1. B1 lanthanum monotelluride: revPBE+D3(BJ) theoretical band gap 0.00 eV [experiment: band gap = 0 eV (NaCl type, a metal, no gap)]
2. Mg2SnGeO6 (R3), neutral Sn-on-Ge antisite, 40-atom cell, from the pure elements: vdW-DF2 (remark: doubtful: it includes the strain energy of another functional's geometry) formation energy 0.92 eV
3. trigonal tellurium(10$\bar{1}$1), 8.4 Å thick film: revPBE+D3(BJ) theoretical band gap 0.00 eV [experiment: bulk Te (trigonal, P3121): band gap = 0.32 eV (quoted from earlier literature)]
4. rocksalt potassium chloride: PBEsol volume 30.0 Å³ per atom [experiment: volume = 31.15 Å³/atom (diffraction)]
5. β-tin silicon(110), 10.2 Å thick film: PBE (remark: doubtful: the k-mesh, or the interpolation on it, may be too coarse) density of states within about 0.2 eV of the Fermi level 0.408 states/eV per atom
6. GaScAlBN4 (Aem2): PBE mean distance from Sc to its 4 nearest neighbours 2.124 Å
7. CdZn$_{3}$S$_{2}$Se$_{2}$(11$\bar{2}$0) (#156), 10.0 Å thick film: Stillinger-Weber (force field) surface energy 0.93 J/m²
8. wurtzite aluminum phosphide (#186): HSE06 theoretical widest gap near the Fermi level 2.812 eV, theoretical gap between filled and empty levels 2.812 eV [experiment: AlP (sphalerite, F-43m): band gap = 2.5 eV (298 K)]
9. MgZn$_{2}$O$_{3}$ (magnesium zinc oxide) (#71), (001)-oriented surface, 4.5 Å thick film: PBEsol work function 5.64 eV
10. HZO (HfZrO$_{4}$) (#7), (010)-oriented surface, 5.0 Å thick film: LDA electron affinity 4.06 eV
11. europium hexaboride (EuB$_{6}$) (#221): PBE+D3(BJ)+U (remark: doubtful) density of states within about 0.2 eV of the Fermi level 0.069 states/eV per atom, spin polarisation near the Fermi level 56.60 %
12. K2TaNbO6 (R3m): MACE-MPA-0+D3(BJ) (machine-learned potential) volume 13.1 Å³ per atom
13. Mg6HgSn (P4/mmm), Ga substituting for Sn, 1 in 4: PW91 density of states within about 0.4 eV of the Fermi level 0.390 states/eV per atom
14. SnCaZn2Hf4O12 (Immm): HSE06@PBE theoretical band gap 4.75 eV
15. LiMnAs (P4/nmm): r2SCAN (remark: not the ground state) net magnetic moment 1.12 μB per atom
16. intermetallic NiAl$_{2}$(001) (#71), 16.0 Å thick film: MACE-MPA-0 (machine-learned potential) surface energy 1.27 J/m²